Calculated properties

La2SiBC (P21/m) / r²SCAN / ΔEf -0.56 eV per atom
MgPt (P4/mmm) / r²SCAN / ΔEf -0.91 eV per atom [experiment: MgPt (P213): formation enthalpy -157 kJ/mol, or -0.816 eV per atom (give or take 0.022, at 298 K, by solution calorimetry)]
Y2Rh5ZnB2 (P4/mbm) / r²SCAN / ΔEf -0.80 eV per atom
Y2Pt3Si5 (Ibam) / r²SCAN / ΔEf -1.02 eV per atom
ScMg2Ni (Cmcm) / r²SCAN / ΔEf -0.17 eV per atom
Hf3NbFe2 (P4/mmm) / r²SCAN / ΔEf -0.04 eV per atom
ScCd7 (Cmcm) / r²SCAN / ΔEf -0.13 eV per atom
SrPdZn (Pnma) / r²SCAN / ΔEf -0.57 eV per atom
Ba2CuIn4Ga3 (P-4m2) / r²SCAN / ΔEf -0.43 eV per atom
Zr3Zn4Ga2 (C2/m) / r²SCAN / ΔEf -0.50 eV per atom
La4Ru (I41/amd) / r²SCAN / ΔEf -0.24 eV per atom
Sr2Ni2Ga3 (C2/m) / r²SCAN / ΔEf -0.42 eV per atom
CsMnUS4 (P21/m) / r²SCAN+rVV10 / ΔEf -1.44 eV per atom
KGa2Cl7 (Pna21) / r²SCAN+rVV10 / ΔEf -1.63 eV per atom
Am(CO3)F (P-62m) / r²SCAN / ΔEf -2.61 eV per atom
Ni3PtGe2 (P4mm) / r²SCAN / ΔEf -0.30 eV per atom
Ca2Ag3Ga4Sn (P-4m2) / r²SCAN / ΔEf -0.32 eV per atom
yellow-phase rubidium tin iodide (Pnma) / r²SCAN+rVV10 / ΔEf -1.03 eV per atom
Rb5AgAs2 (P63/mmc) / r²SCAN+rVV10 / ΔEf -0.44 eV per atom
MgRuSn4 (I4/mcm) / r²SCAN / ΔEf -0.17 eV per atom
C16H16N2O5S (P21) / r²SCAN+rVV10 / ΔEf -0.23 eV per atom
Sc2HfZn (P4/mmm) / r²SCAN / ΔEf -0.17 eV per atom
Sr3Au4In2 (C2/m) / r²SCAN / ΔEf -0.74 eV per atom
SrY2PdO5 (P4/mbm) / r²SCAN / ΔEf -2.94 eV per atom